First-principles data

* SrCaCrTcO6 (space group #4): r2SCAN largest atomic moment 2.20 μB, magnetisation 0.10 T, size of the spin polarisation at Fermi level 100 %, lead of parallel spins over the best other order -137 meV per magnetic atom
* Ca12Ni2Sn3 (space group #139): r2SCAN density 3.08 g/cm³, energy above competing phases 52 meV/atom, cohesive energy 2.97 eV/atom, states at Fermi level 0.29 per eV per atom
* RaAcCuSe3 (space group #63): HSE06 calculated least direct gap 2.54 eV, density 6.81 g/cm³, energy above competing phases 16 meV/atom
* Ni4Ga3Ge (space group #146): PBE net magnetic moment 0.00 μB per atom
* ThNi2 (space group P6/mmm): r2SCAN volume 18.1 Å³ per atom [experimental value: volume 17.34 Å³/atom (diffraction)]
* germanium-II: r2SCAN density 6.46 g/cm³, energy above competing phases 362 meV/atom, cohesive energy 3.52 eV/atom, states at Fermi level 0.36 per eV per atom [experimental value: Ge (Fd-3m): cohesive energy 4.07 eV per atom (heat of sublimation); Ge (cubic, Fd-3m): density 5.323 g/cm³ (298 K)]
* PdO(OH) (space group #4): HSE06 formation energy -0.54 eV per atom
* TmAuIn (space group P-62m): PBE shear modulus 40 GPa, Young's modulus 104 GPa
* rhodium orthovanadate (space group #35): r2SCAN density 5.90 g/cm³, cohesive energy 5.41 eV/atom, states at Fermi level 0.112 per eV per atom
* B2 PuRu: PBE calculated band gap 0.00 eV
* LuFeI (space group #164): r²SCAN+rVV10 calculated band gap 0.00 eV
* TlSrLaCuO5 (space group #39): r2SCAN density 7.56 g/cm³, energy above competing phases 2 meV/atom, cohesive energy 5.00 eV/atom